DFT results

1. MoWO6 (P21/m, monoclinic), biaxial ε_∥ = +2%, (001) plane: rVV10 electron effective mass 0.81 m_e
2. TiS (P63/mmc, hexagonal), uniaxially strained by -0.8% along [0001]: GGA-PBE density of states within about 0.2 eV of the Fermi level 0.589 states/eV per atom
3. tetragonal γ-AlLiO2, biaxial ε_∥ = +1.6%, (001) plane: GGA-PBEsol hole mass (harmonic mean over directions) 2.564 m_e, energy relative to the unstrained cell 2.267 meV/atom, mean in-plane stress, positive in tension 2.452 GPa
4. Fe2P-type Pt2Ge, +2.25% strain along [1-100], no Poisson relaxation: GGA-PBEsol density of states within about 0.2 eV of the Fermi level 0.223 states/eV per atom
5. ZrTiSe4 (R-3m): r²SCAN calculated band gap 0.0 eV
6. CdGeP2 chalcopyrite: r2SCAN+rVV10 electron effective mass 0.10 m_e
7. alpha-CrSr2O4 (I4/mmm, tetragonal), under 6 GPa: GGA-PBEsol magnetic moment 0.3 μB/atom
8. Zr2HfCN2 (P-3m1, trigonal): GGA-PBEsol resistivity times mean free path, ρλ (along c) 11.01 10⁻¹⁶ Ω m²
9. In3AlN4 (Cm), +1.5% biaxial strain in the (001) plane, other dimensions held: HSE06@PBE calculated smallest direct gap 1.228 eV
10. SiO2 (P6222, hexagonal): PET-MAD-S 1.6 (machine-learned potential) energy relative to the C2/c structure -3.56 meV/atom
11. Cu3Ni (I4/mmm, tetragonal): GGA-PBE resistivity times mean free path, ρλ (in the basal plane) 9.038 10⁻¹⁶ Ω m², resistivity times mean free path, ρλ (along c) 7.707 10⁻¹⁶ Ω m²
12. Cd2HfTiO6 (I4/m): GGA-PBE electron effective mass 0.29 m_e
13. MnHgF5 (P21/c, monoclinic): PBE+U lattice constant a 5.187 Å, lattice constant b 10.27 Å, lattice constant c 8.212 Å, β of the conventional cell 99.90 °
14. ZnCa2N2 (I4/mmm, tetragonal), uniaxially strained by +2.4% along [110]: GGA-PBE lowest optical phonon at the zone centre (negative if imaginary) 136.5 cm⁻¹
15. Co3Nb (Pm-3m, cubic), in the unit cell of NbRu3: CHGNet 0.3.0 (machine-learned potential) longitudinal speed of sound in a polycrystal 3.519 km/s, transverse speed of sound in a polycrystal 1.595 km/s, elastic Debye temperature 217.0 K
16. AuLi2KO2 (P1, triclinic): GGA-PBE volume 16 Å³/atom
17. Sn2Ge2SSe3 (Pm, monoclinic): LDA bulk modulus 40 GPa
18. VRuSi4 (P4/mmm, tetragonal): GGA-PBEsol volume 14 Å³/atom
19. ScLuO3 (P2/m, monoclinic): GGA-PBE density 7.397 g/cm³, mean distance to the nearest neighbour 2.130 Å, lattice constant a 5.721 Å, lattice constant b 3.524 Å, lattice constant c 5.967 Å, β of the conventional cell 91.24 °
20. B4NPSb2 (R3m, rhombohedral): GGA-PBE volume 14 Å³/atom
21. Hg2Cd3S3Se2 (R3m, rhombohedral), -1.5% biaxial (0001) strain at constant perpendicular cell length: PBEsol+D3 energy relative to the unstrained cell 5.814 meV/atom, mean in-plane stress, positive in tension -2.544 GPa
22. MgHgS10 (C2/m): PBE+D3(BJ) formation energy -0.1 eV/atom
23. ZnSiN2 (P3m1): PBE+D3(BJ) (remark: without LO-TO splitting) highest zone-center phonon 1009 cm-1
24. K2NiF4-type PbBa2O4: GGA-PBEsol lattice constant a 4.323 Å, lattice constant c 13.26 Å, density 7.317 g/cm³, mean distance to the nearest neighbour 2.275 Å [experiment: a = 4.305, c = 13.273 Å, density 7.34 g/cm³ (tetragonal)]
25. TiSi2O6 (C2), -0.8% biaxial strain in the (001) plane: GGA-PBEsol volume 14 Å³/atom
26. ZnSnCd2O4 (Pm, monoclinic): r2SCAN+D3(BJ) calculated smallest direct gap 1.026 eV
27. fluorite-type NiSi2, uniaxially strained by -3% along [110]: GGA-PBEsol density 4.918 g/cm³, mean distance to the nearest neighbour 2.318 Å, shortest distance from Si to its first shell of neighbours 2.318 Å, longest distance from Si to its first shell of neighbours 2.337 Å, mean transverse strain 1.081 % [experiment: unstrained NiSi2 (cubic, Fm-3m): density 4.83 g/cm³ (298 K)]
28. FeKCl3 (Pnma, orthorhombic), biaxial ε_∥ = +0.75%, (010) plane: GGA-PBEsol largest spin moment on one atom 3.410 μB, energy relative to the unstrained cell 0.089 meV/atom, mean in-plane stress, positive in tension 0.353 GPa [experiment: unstrained FeKCl3 (Pnma): ordered moment 4.1 μB (for Fe, 4.2 K, neutron powder diffraction)]
29. SnHgSeTe (Pm), +0.8% biaxial strain in the (100) plane: rVV10 volume 30 Å³/atom
30. Fe2BiScO6 (R3, rhombohedral), biaxial ε_∥ = -3%, (0001) plane: LDA strain normal to the (0001) plane 3.942 %
31. CaCu5-type Cu5La (P6/mmm, hexagonal): LAK (remark: doubtful: it includes the strain energy of another functional's geometry) formation energy -0.1 eV/atom [experiment: formation enthalpy -75.7 kJ/mol (298 K)]
32. BiTe (P-3m1, trigonal), biaxial ε_∥ = -0.5%, (0001) plane: PBE+D3(BJ) energy relative to the unstrained cell 0.402 meV/atom, mean in-plane stress, positive in tension -0.330 GPa